Calculations on Mo3ReS8 (Pmm2) with PBE+D3(BJ) yield an a of 3.134 Å, a cell parameter along the b axis of 12.05 Å, a unit cell dimension c of 5.450 Å, a D$_{calc}$ of 5.896 g/cm^3, a mean nearest-neighbour distance of 2.392 Å and a d$_{min}$(Mo–first shell) of 2.397 Å. Calculations on MnCr$_2$O$_4$ (manganese chromite) (I4$_1$md) with GGA-PBE (remark: doubtful: it includes the strain energy of another functional's geometry) yield a ΔH$_f$ of -1.85 eV/atom. With r²SCAN+D3(BJ), we obtain for ordered NbW$_{0.5}$Mo$_{0.5}$Se$_4$ (Pmm2) (uniaxially strained by -2.25% along [001], zero transverse strain) (remark: doubtful: the average over energy may be far from the value at the Fermi level itself, and can even change the other way) a DOS within ~0.4 eV of E$_F$ of 0.431 states/eV per atom. Calculations on ordered Ga$_{0.5}$Al$_{0.5}$As (P3m1) (2 GPa) with MS2 yield an electron effective mass m* of 0.15 mₑ. Calculations on CdZn$_2$O$_3$ (P3m1) with SevenNet-0 (machine-learned potential) yield a ΔH$_f$ of -1.29 eV/atom. With GGA-PBE, we obtain for BaCu (Pm$\bar{3}$m) a D$_{calc}$ of 5.321 g/cm^3, a mean nearest-neighbour distance of 3.440 Å, an a of 3.972 Å and a minimum nearest-neighbour distance for Cu of 3.440 Å. With HSE06@PBE, we obtain for SrY$_2$SnO$_6$ (R32) a theoretical bandgap energy of 2.76 eV. Calculations on ordered GaP$_{0.75}$As$_{0.25}$ (Cm) with GGA-PBEsol yield a D$_{calc}$ of 4.474 g/cm^3, a mean nearest-neighbour distance of 2.363 Å, an a of 12.88 Å, a cell parameter along the b axis of 3.887 Å, a unit cell dimension c of 6.726 Å and a conventional unit-cell parameter β of 100.1 degrees. With GGA-PBE, we obtain for ZrTaGe2 (Pmmm) a D$_{calc}$ of 9.552 g/cm^3, a mean nearest-neighbour distance of 2.714 Å, an a of 3.802 Å, a cell parameter along the b axis of 3.875 Å, a unit cell dimension c of 4.926 Å and a mean distance d$_{avg}$ of the 12 nearest atoms from the Ge site of 2.986 Å. With GGA-PBE, we obtain for wurtzite mercury telluride (ε$_{biax}$ = +2.4% in the (11$\bar{2}$0) plane) (remark: without LO-TO splitting) a highest phonon wavenumber at q = 0 (without LO–TO splitting) of 116 1/cm. When HgTe (zinc blende, F-43m) is measured, the highest zone-centre phonon is 116 cm⁻¹ (film, 1.5 K, resonant Raman scattering). Calculations on CrPtSe$_4$ (P$\bar{3}$m1) with rev-vdW-DF2 yield a net spin moment of 0.40 μB per atom. Calculations on TaNb$_2$C$_3$ (I4/mmm) with RPBE yield a theoretical bandgap energy of 0.00 eV. With HSE, we obtain for 2H-Si$_{0.5}$Ge$_{0.5}$ a theoretical direct band gap of 1.151 eV. Calculations on ordered Sc$_{0.25}$In$_{0.5}$Ga$_{0.25}$N (C2/m) with DFT-LDA yield an electron effective mass m* of 0.13 mₑ. With DFT-LDA, we obtain for ordered MoSe$_{0.5}$Te$_{1.5}$ (P3m1) (ε$_{biax}$ = -1% in the (0001) plane) a theoretical bandgap energy of 0.63 eV. With GGA-PBEsol, we obtain for Ni$_2$MnGa (I4/mmm) (+3% strain applied along the [100] axis) a unit cell dimension c of 6.490 Å, a D$_{calc}$ of 8.594 g/cm^3, a mean nearest-neighbour distance of 2.477 Å, a d$_{min}$(Ni–first shell) of 2.475 Å, a distance from nickel to the furthest atom in its first coordination sphere of 2.685 Å and an average lateral strain of -1.039 %. In experiments on unstrained Ni2MnGa (cubic austenite, Fm-3m), the density is 8.1 g/cm³ (single crystal, composition close to stoichiometric). In experiments on unstrained Ni2MnGa (non-modulated tetragonal martensite, I4/mmm), a = 3.852, c = 6.58 Å.